First-principles data

At the LAK level, TaBe<sub>2</sub> [P6/mmm] shows an E<sub>form</sub> of -0.3 eV per atom.

At the DFT-LDA level, pseudowollastonite-type SrSiO<sub>3</sub> (biaxial ε<sub>∥</sub> = +2.4%, (001) plane) shows a theoretical smallest direct gap of 4.552 eV.

According to DFT-LDA, Nb<sub>2</sub>HfN [P4/nmm] (biaxial ε<sub>∥</sub> = +2%, (001) plane) (remark: doubtful: the average over energy may be far from the value at the Fermi level itself, and can even change the other way) has a near-Fermi-level density of states (DOS, window half-width ≈ 0.2 eV) of 0.698 states/eV per atom.

At the DFT-LDA level, ordered Zr<sub>0.5</sub>Hf<sub>0.5</sub>Ga<sub>3</sub> [P4/mmm] (remark: doubtful) shows a near-Fermi-level density of states (DOS, window half-width ≈ 0.2 eV) of 0.456 states/eV per atom.

At the GGA-PBEsol level, CrN [P-62m] (remark: without LO-TO splitting) shows a highest optical phonon frequency at Γ of 745 cm⁻¹. As measured, CrN (Fm-3m) has a highest zone-centre phonon of 403 cm⁻¹ (film, 300 K, far-infrared ellipsometry).

At the r2SCAN meta-GGA level, OsLiCsO<sub>4</sub> [I-4] (remark: doubtful) shows a mean electronic dielectric constant ε<sub>∞</sub> of 2.719 and an orientationally averaged refractive index in the long-wavelength limit of 1.649.

According to GGA-PBEsol, AgScTe2 [P-4m2] has an E<sub>form</sub> of -0.6 eV per atom.

According to r2SCAN meta-GGA, CdZnMg<sub>4</sub>O<sub>6</sub> [C2/m] has a static ε<sub>r</sub> of 15.

At the PET-OMAD-S (machine-learned potential) level, In<sub>4</sub>AlPBi<sub>4</sub> [I-4m2] shows a bulk elastic modulus of 40 GPa.

At the GGA-PBEsol level, Mo<sub>3</sub>TaTi<sub>2</sub> [P4mm] (remark: doubtful) shows a phonon-limited basal-plane resistivity at 300 K of 18.94 μΩ cm, a c-axis electron-phonon resistivity at 300 K of 55.25 μΩ cm, an electron-phonon interaction constant lambda of 0.847 and a conduction-electron mean free path at 300 K of 3.453 nm.

At the OFR2 level, marcasite-type NiSe2 [Pnnm] shows a volume of 17 Å^3/atom. In the lab, NiSe2 (Pa-3) shows a volume of 17.67 Å³/atom (diffraction).

According to SevenNet-0 (machine-learned potential), Ni<sub>2</sub>Pt<sub>2</sub>W [C2/m] (remark: doubtful: it relaxed to a cell whose proportions differ from the given one's by over 8%; without LO-TO splitting) has a highest optical phonon frequency at Γ of 211 cm⁻¹.

According to SCAN, SnAl<sub>2</sub>Ni<sub>3</sub> [P-3m1] has a near-Fermi-level density of states (DOS, window half-width ≈ 0.2 eV) of 0.306 states/eV per atom.

According to r²SCAN-L, ZnIrTiMg [F-43m] has a volume of 15 Å^3/atom.

According to GGA-PBEsol, B3 BeSe has an average lattice thermal conductivity at 300 K of 110.1 W/m-K and an orientation-averaged phonon thermal conductivity at 300 K for isotopically pure material of 269.7 W/m-K.

According to optB88-vdW, alpha-V<sub>2</sub>Zn<sub>2</sub>O<sub>7</sub> has a theoretical VBM–CBM gap of 2.5 eV.

At the GFN1-xTB (tight binding) level, GaAl2PAs2 [P3m1] (-1.2% biaxial strain in the (0001) plane) shows a volume of 22 Å^3/atom.

At the DFT-LDA level, Zr2CS [R3m] shows a volume of 15 Å^3/atom. Measurements on Zr2CS (P63/mmc) find a volume of 15.12 Å³/atom (diffraction).

At the r2SCAN meta-GGA level, Bi1 Ir2 Sb1 Ti2 [#115] shows a volume of 20 Å^3/atom.

According to r2SCAN meta-GGA, FeNbTa [Imma] has a lowest optical phonon frequency at Γ (imaginary shown as negative) of -34.75 cm⁻¹.

According to GGA-PBEsol, ordered Ta<sub>0.5</sub>Nb<sub>0.5</sub>CoSi [P-4m2] (remark: without LO-TO splitting) has a highest optical phonon frequency at Γ of 378 cm⁻¹.

According to PET-MAD-S 1.6+D3(BJ) (machine-learned potential), YTeBr [Pmmn] (biaxial ε<sub>∥</sub> = -1%, (001) plane) (remark: without LO-TO splitting) has a highest optical phonon frequency at Γ of 200 cm⁻¹.

At the GAM level, Au<sub>4</sub>Pd<sub>4</sub>Ge [I4/mmm] shows a near-Fermi-level density of states (DOS, window half-width ≈ 0.2 eV) of 0.404 states/eV per atom.

At the GGA-PBEsol level, NbLaSr<sub>2</sub>O<sub>6</sub> [R-3] (same cell size and shape as Ba<sub>2</sub>LaNbO<sub>6</sub>) shows a static ε<sub>r</sub> of 61. Measurements on unstrained Sr(La0.5Nb0.5)O3 (alloy) find a static permittivity of 37 (ceramic, microwave frequency).